DFT results

SrNi₂Ge₂ (strontium nickel germanide) in #139, uniaxial [001] strain of +2%; DFT-PBE; DOS within ~0.2 eV of EF: 0.640 states/eV per atom; E(ε) − E(0): 1.336 meV per atom; uniaxial normal stress (compression negative): 1.137 GPa
In₆P₅As in #8; DFT-PBEsol; harmonic average of the effective mass of holes over crystal directions: 0.088 m0
TiWN₂ (titanium tungsten nitride) in #166, external pressure of 3 GPa; DFT-PBE; DOS within ~0.2 eV of EF: 0.525 states/eV per atom; mean magnitude of the group velocity on the Fermi surface: 6.079 10⁵ m/s
Cs₂Tl₂I₃Cl₃ in #160, (0001)-plane biaxial strain: +1%; DFT-PBEsol; harmonic average of the effective mass of holes over crystal directions: 0.673 m0; E(ε) − E(0): 0.425 meV per atom; average in-plane normal stress (+ tensile, − compressive): 0.213 GPa
MnPTe₃, nanosheet; DFT-PBEsol; mean nearest-neighbour (NN) spacing: 2.510 angstrom; out-of-plane distance between the outermost atoms: 3.124 angstrom; a-axis lattice constant: 6.655 angstrom; average first-shell bond length around the Te site: 2.584 angstrom
TiMoSe₄ (titanium molybdenum selenide) in #187; PBE+D3(BJ); V/N: 20.3 A^3/atom
CdMgSSe in #25; DFT-r2SCAN; static k value: 7.9
CuPt-ordered GaP₀.₅As₀.₅ in #160, +1.5% equibiaxial strain in (112̄0), other strain components zero; DFT-PBEsol (remark: without LO-TO splitting); highest-frequency Γ mode without LO–TO splitting: 336 1/cm
boron subphosphide in #166; DFT-PBEsol; a-axis lattice constant: 5.971 angstrom; cell parameter along the c axis: 11.79 angstrom; calculated density: 2.622 g/cm^3; mean nearest-neighbour (NN) spacing: 1.762 angstrom; vs measured: a = 5.984, c = 11.85 Å (rhombohedral, hexagonal axes), density 2.6 g/cm³ (crystal or theoretical maximum density)
tungsten trioxide in #221, (110)-plane biaxial strain: +0.75%; SevenNet-0 (machine-learned potential); V/N: 14.5 A^3/atom; vs measured: unstrained WO3 (P21/c): volume 13.24 Å³/atom (diffraction)
intermetallic CoRhAl₂ in #123; SevenNet-0 (machine-learned potential); lowest zone-centre optic mode frequency (negative when imaginary): 121.0 1/cm
Si₈CGe₇ in #5, +1.5% equibiaxial strain in (001), other strain components zero; AM05; me*: 0.28 m0